{"formula": "monoclinic Tl2C2O4", "sg": "#14", "xc": "r²SCAN", "theoretical minimum direct band gap [eV]": 3.24, "theoretical electronic band gap E_g with SOC included [eV]": 3.11}
{"formula": "rhombohedral LaOF", "xc": "r²SCAN", "theoretical minimum direct band gap [eV]": 4.67}
{"formula": "monoclinic Na2CuF4", "sg": "#14", "xc": "r²SCAN", "theoretical minimum direct band gap [eV]": 1.72}
{"formula": "VCl3", "sg": "P-1", "experimental value": "VCl3 (R-3): band gap = 2.08 eV (film, 1 layer, 4.3 K, scanning tunnelling spectroscopy)", "xc": "r²SCAN+U+rVV10", "theoretical minimum direct band gap [eV]": 1.47}
{"formula": "tetragonal CaMn(SeO4)2", "sg": "#119", "xc": "r²SCAN+U", "theoretical minimum direct band gap [eV]": 3.87}
{"formula": "orthorhombic Ca3SbAs", "sg": "#59", "xc": "r²SCAN+rVV10", "theoretical minimum direct band gap [eV]": 1.02, "theoretical electronic band gap E_g with SOC included [eV]": 0.97}
{"formula": "CuZn3InS5", "sg": "P1", "xc": "r²SCAN", "theoretical minimum direct band gap [eV]": 1.31}
{"formula": "K2CeCl6", "sg": "C2/m", "xc": "r²SCAN+rVV10", "theoretical minimum direct band gap [eV]": 1.99}
{"formula": "GaAsO4", "sg": "C2221", "xc": "r²SCAN", "theoretical minimum direct band gap [eV]": 4.16}
{"formula": "grattarolaite (Fe3O3(PO4))", "sg": "R3m", "xc": "r²SCAN+U", "theoretical minimum direct band gap [eV]": 2.76}
{"formula": "monoclinic LaP7", "sg": "#14", "xc": "r²SCAN", "theoretical minimum direct band gap [eV]": 1.17}
{"formula": "rhombohedral BiSiTe3", "sg": "#148", "experimental value": "band gap = 0.25 eV (infrared absorption edge)", "xc": "r²SCAN+rVV10", "theoretical minimum direct band gap [eV]": 1.02, "theoretical electronic band gap E_g with SOC included [eV]": 0.29}
{"formula": "orthorhombic BaCl2·H2O", "sg": "#62", "xc": "r²SCAN", "theoretical minimum direct band gap [eV]": 5.92}
{"formula": "orthorhombic CaB2C6", "sg": "#42", "xc": "r²SCAN", "theoretical minimum direct band gap [eV]": 0.74}
{"formula": "TiSn2O6", "sg": "P42/mnm", "xc": "r²SCAN", "theoretical minimum direct band gap [eV]": 2.23, "theoretical electronic band gap E_g with SOC included [eV]": 2.23}
{"formula": "cubic Cs2Ba2(CO3)3", "sg": "#199", "xc": "r²SCAN", "theoretical minimum direct band gap [eV]": 5.15}